[HSE06 hybrid DFT] Ag2O7Si3 (Cmc21): calculated bandgap = 3.08 eV
[HSE06 hybrid DFT] Ni3O4 (Cmmm): calculated bandgap = 2.36 eV
[HSE06 hybrid DFT] KBa7Sr7Cm(O2)16 (P1): calculated bandgap = 4.68 eV
[r2SCAN meta-GGA] Ga7MnNi8 (Pmmm): calculated bandgap = 0.00 eV
[HSE06 hybrid DFT] BaAg2SiTe4 (I222): calculated bandgap = 0.57 eV
[HSE06 hybrid DFT] Mg3Ru(SO4)4 (Cmcm): calculated bandgap = 3.72 eV
[HSE06 hybrid DFT] Cd2MgSe3 (Cmc21): calculated bandgap = 2.29 eV
[r2SCAN meta-GGA] CdInRhZr7 (P4/mmm): calculated bandgap = 0.00 eV
[r2SCANh] Bi2O48Sn17Ti5 (C2/m): calculated bandgap = 1.69 eV
[HSE06 hybrid DFT] Cl8In2V3 (P63mc): calculated bandgap = 2.68 eV
[HSE06 hybrid DFT] MoO12Sc6 (R-3): calculated bandgap = 3.80 eV
[r2SCAN+rVV10] NaO3V (P4mm): calculated bandgap = 0.22 eV [observed: NaO3V (C2/c): band gap 3.1 eV (powder, 295 K, diffuse reflectance)]
[HSE06 hybrid DFT] Ag2SeSiTe2 (Cmc21): calculated bandgap = 1.11 eV
[HSE06 hybrid DFT] HfIn2Se3 (C2/m): calculated bandgap = 0.98 eV
[r2SCANh] MgSnP2 (I-42d): calculated bandgap = 2.29 eV
[r2SCAN meta-GGA] Ti5ON3 (R-3m): calculated bandgap = 0.00 eV